1. Al6Ga3InSc2P12 in P1: LDA CBM effective mass 0.34 m0
2. tetragonal lithium indium oxide, neutral Li_In defect, (001) biaxial strain ε = +1.2%, 32-atom cell, relative to the pure elements: MACE-MPA-0+D3(BJ) (machine-learned potential) formation energy 2.5 eV
3. Zn3Cd3S2Te4 in P3m1, neutral Te_S defect (next to 4 Cd), 36-atom supercell, referenced to the pure elements: PBEsol formation energy 0.5 eV
4. CdCl2 (cadmium(II) chloride) in R-3m: PBE+D3(BJ) average volume per atom 25 A^3/atom [lab value: volume 24.94 Å³/atom (diffraction)]
5. CdBiS2Br in C2/m, (010) surface, 6.0 Å film: PBEsol electron affinity χ 4.6 eV
6. YFeNiSi2 in I-4m2, (100) surface, 7.7 Å film: PBEsol (remark: doubtful) mean distance to the closest neighbouring atom 2.372 Å, film thickness (nucleus to nucleus) 6.061 Å, minimum atomic pair distance r_min 2.216 Å
7. W2MoTe3SSe2, sheet: r2SCAN mean distance to the closest neighbouring atom 2.553 Å, geometric thickness (center to center of the outermost atoms) 3.778 Å, unit-cell parameter a 3.416 Å, lattice parameter b 17.67 Å, S–neighbour distance averaged over the 3 closest atoms 2.417 Å, Te–neighbour distance averaged over the 3 closest atoms 2.724 Å
8. WO2F2 (tungsten difluoride dioxide), neutral V_F defect in a sheet, 20-atom host supercell: PBEsol (remark: doubtful) work function 5.8 eV